compound, space group, experimental value, theory, volume per atom [A^3/atom]
Lu2VMoO7 (lutetium vanadium molybdenum oxide), "Imma, no. 74", -, r²SCAN+U, 11.6
Cr4Rh3Ge, P4/mmm, -, DFT (PBE), 13.5
Li7ONTe, Imma, -, DFT (r2SCAN), 12.4
LiPO3 (lithium metaphosphate), "Cc, no. 9", LiPO3 (P21/c): volume = 11.91 Å³/atom (diffraction), DFT (r2SCAN), 13.8